{"formula": "Sn3S2Se2Te2", "sg": "P3m1", "case": "P3m1 order with 0% unlike pairs", "xc": "rev-vdW-DF2", "density of states within about 0.4 eV of the Fermi level [states/eV per atom]": 0.327, "energy relative to the P3m1 order with 33% unlike pairs [meV/atom]": -4.412}
{"formula": "HfSnPt2S8", "sg": "P2/m", "case": "on the lattice of TiSnPt2S8", "xc": "revTPSS", "density of states within about 0.4 eV of the Fermi level [states/eV per atom]": 0.193}
{"formula": "hexagonal Ni2Mo3O8", "sg": "No. 186", "case": "ε_[0001] = +2%, uniaxial", "xc": "r²SCAN", "remark": "doubtful: a label or description may not fit the structure that was computed", "density of states within about 0.4 eV of the Fermi level [states/eV per atom]": 0.249, "spin polarisation near the Fermi level [%]": -68.95, "largest spin moment on one atom [μB]": 1.652, "energy relative to the unstrained cell [meV/atom]": 1.977, "uniaxial stress, positive in tension [GPa]": 3.285, "experiment": "unstrained Ni2Mo3O8 (hexagonal, polar honeycomb M2Mo3O8 type, P63mc): ordered moment 1.47 μB (single crystal, for Ni, 2 K, single-crystal neutron diffraction)"}
{"formula": "Pu2InGa", "sg": "P4/mmm", "xc": "BEEF-vdW", "density of states within about 0.4 eV of the Fermi level [states/eV per atom]": 2.417, "largest spin moment on one atom [μB]": 5.570}
{"formula": "cubic GeFe2O4", "sg": "No. 227", "case": "(111) plane strained biaxially by -3%, remaining dimensions unchanged", "xc": "r²SCAN", "density of states within about 0.4 eV of the Fermi level [states/eV per atom]": 0.337, "spin polarisation near the Fermi level [%]": -99.47, "largest spin moment on one atom [μB]": 3.646, "energy relative to the unstrained cell [meV/atom]": 22.33, "mean in-plane stress, positive in tension [GPa]": -12.76, "experiment": "GeFe2O4 (Fd-3m): ordered moment 3 μB (for Fe, give or take 0.1, in a non-coplanar order with six propagation vectors, by neutron diffraction, on a single crystal)"}
{"formula": "trigonal ZrSnPt3Se10", "sg": "No. 156", "case": "(0001) biaxial strain, ε = +0.8%", "xc": "vdW-DF-C09", "density of states within about 0.4 eV of the Fermi level [states/eV per atom]": 0.204}
{"formula": "ZrC12", "sg": "Fm-3m", "case": "on the lattice of ZrB12", "xc": "LDA", "density of states within about 0.4 eV of the Fermi level [states/eV per atom]": 0.508}
{"formula": "orthorhombic FeCoMn", "sg": "No. 62", "case": "ε_[010] = +2%, uniaxial", "xc": "HSE06", "density of states within about 0.4 eV of the Fermi level [states/eV per atom]": 0.642, "energy relative to the unstrained cell [meV/atom]": 6.184, "uniaxial stress, positive in tension [GPa]": 10.08}